- MgY2Ge2 (P4/mbm), -3% biaxial strain in the (100) plane: SevenNet-0 (machine-learned potential) volume 22.2 Å³ per atom
- GeSi₃O₈ (Immm), (010) in-plane biaxial strain of -1.5%: HSE06@PBE calculated smallest direct gap 6.386 eV
- MnLaSi₂ (Cmcm), (100)-plane biaxial strain: -3%, cell clamped out of plane: PBEsol magnetic moment 0.44 μB per atom; vs experimental value: MnLaSi2 (Cmcm): net moment 0.45 μB/atom (extrapolated to infinite field, at 4.2 K, by magnetic measurements, on a polycrystal)
- rutile TiO₂ (P4₂/mnm), (001) in-plane biaxial strain of +1%: LDA static dielectric constant 237.3; vs experimental value: unstrained TiO2 (rutile, P42/mnm): static permittivity 104 (ceramic, at microwave frequency)